First-principles data

Q: What does AM05 give for Z-phase TaCrN [P4/nmm] (+0.75% biaxial strain in the (001) plane)?
A: The volume per atom is 10.9 A^3/atom.

Q: What does GLLB-SC give for SnGe3Si2N8 [R-3m]?
A: The calculated minimum vertical band gap is 2.930 eV.

Task: estimate the GGA-PBEsol result for ordered GaP0.2As0.8 [I-4m2, no. 119] (remark: doubtful).
Answer: average high-frequency dielectric constant 13.22 and orientationally averaged refractive index in the long-wavelength limit 3.636

Task: estimate the SCAN+rVV10 result for CuV2O6 [P-1] (-1% uniaxial strain along [001]).
Answer: highest spin moment of any atom 0.682 μ_B
Measurements on unstrained CuV2O6 (triclinic, P-1) find an ordered moment of 0.72 μB (for Cu, 0 K, powder neutron diffraction with NMR extrapolation).

Task: estimate the GGA-PBEsol result for potassium hexafluoroplatinate (K2PtF6) [Fm-3m, no. 225].
Answer: CBM effective mass 1.82 m_0

Task: estimate the PET-MAD-S 1.6 (machine-learned potential) result for LaPd2B2C [I4/mmm, no. 139].
Answer: enthalpy of formation -0.61 eV atom⁻¹

Q: What does HISS give for In3Al4P7 [R3m] (+3.6% uniaxial strain along [1-100])?
A: The calculated minimum vertical band gap is 2.726 eV.

Task: estimate the LDA result for Cu2In2Te3S [C2, no. 5].
Answer: maximum zone-centre phonon frequency ω_max of the modelled cell 305.6 cm⁻¹ and enthalpy of mixing ΔH_mix from the I-42d end members CuInS2 and CuInTe2 18.45 meV atom⁻¹

Q: What does PET-OMat-S+D3(BJ) (machine-learned potential) give for CsKMg2SbAs [Imm2]?
A: The G_VRH is 13.11 GPa, the polycrystalline Young's modulus (Hill) is 32.95 GPa, the maximum zone-centre phonon frequency ω_max of the modelled cell is 297.5 cm⁻¹, the enthalpy of mixing ΔH_mix from the P4mm end members CsKMg2Sb2 and CsKMg2As2 is 10.04 meV atom⁻¹, the isotropic Poisson ratio (VRH) is 0.257 and the speed of sound (longitudinal, polycrystalline) is 3.288 km/s.

Task: estimate the r²SCAN result for ScIn2AlN4 [Cmmm] (-3% uniaxial strain along [001]).
Answer: first-shell N bond distance (max.) 2.397 Å and ⟨ε_⊥⟩ 0.701 %

Q: What does LDA give for Ge3C [C2/m, no. 12]?
A: The bulk modulus B_0 is 110 GPa.

Task: estimate the CAM-B3LYP result for cadmium monosulfide (CdS) [I4/m, no. 87].
Answer: volume per atom 30.5 A^3/atom
When CdS (F-43m) is measured, the volume is 24.81 Å³/atom (diffraction).

Task: estimate the r2SCAN+D3(BJ)-ATM result for LaHfNbO6 [P-31c, no. 163] (+0.5% biaxial strain in the (0001) plane).
Answer: lowest zone-centre optic mode frequency (negative when imaginary) 66.77 cm⁻¹, average high-frequency dielectric constant 4.328, orientationally averaged refractive index in the long-wavelength limit 2.080 and n_e − n_o -0.189

Task: estimate the HSE result for cubic CdO2 [Pa-3] (-2.4% biaxial strain in the (110) plane).
Answer: volume per atom 12.3 A^3/atom

Q: What does GGA-PBEsol give for In3BN2P2 [P-4m2, no. 115]?
A: The volume per atom is 16.5 A^3/atom.

Q: What does HSE give for Sc2IrCo [Fm-3m, no. 225]?
A: The calculated VBM–CBM gap is 0.00 eV.

Task: estimate the GGA-PBEsol result for Mg2CdZnO4 [R3m, no. 160].
Answer: CBM effective mass 0.25 m_0

Q: What does AM05 give for B2NP [P-4m2, no. 115]?
A: The calculated VBM–CBM gap is 0.31 eV.

Q: What does LAK give for Hf2GaC [P63/mmc]?
A: The enthalpy of formation is -0.83 eV atom⁻¹.

Task: estimate the GGA-PBEsol result for CsIrS2 [R-3m, no. 166].
Answer: θ_D^el 292.1 K

Task: estimate the GGA-PBEsol result for Na2ScO6Br [R-3, no. 148].
Answer: bulk modulus B_0 129 GPa

Q: What does GGA-PBEsol give for MgFePt2 [P4/mmm, no. 123] (+1% biaxial strain in the (001) plane, other dimensions held)?
A: The DOS within ~0.2 eV of E_F is 0.531 states/eV per atom, the mean carrier speed at the Fermi energy is 4.936 10⁵ m/s, the spin polarization near E_F is -47.89 %, the highest spin moment of any atom is 3.016 μ_B, the strain energy is 3.325 meV atom⁻¹ and the average of the two in-plane principal stresses (tension taken as positive) is 3.712 GPa.

Q: What does HSE give for Tl2BaCd2O4 [C2/m, no. 12]?
A: The average Tl-site bond length (5 nearest neighbors) is 2.957 Å.

Task: estimate the PET-MAD-S 1.6 (machine-learned potential) result for TiTa2Si2 [P4/mbm] (remark: without LO-TO splitting).
Answer: highest-frequency Γ mode without LO–TO splitting 473 cm⁻¹